Computed values

When VPt3 (I4/mmm) is measured, the saturation moment per atom is 0.025 μB (4.2 K, high-field magnetization to 150 kOe). r2SCAN meta-GGA gives D022 VPt3 [I4/mmm] a net moment of 0.3 μB/atom.
WC gives Li₄SrN₂ [I4₁/amd] a computed band gap of 1.0 eV.
rVV10 predicts that ordered Zr₀.₅Ti₀.₅Zn₂ [F-43m] has a density of states within about 0.2 eV of the Fermi level of 0.712 states/eV per atom, a spin polarisation near the Fermi level of -27.30 % and a largest spin moment on one atom of 0.999 μB.
r2SCAN+SOC predicts that ordered W₀.₅Mo₂.₅Nb [I4/mmm] has a volume of 16 Å³/atom.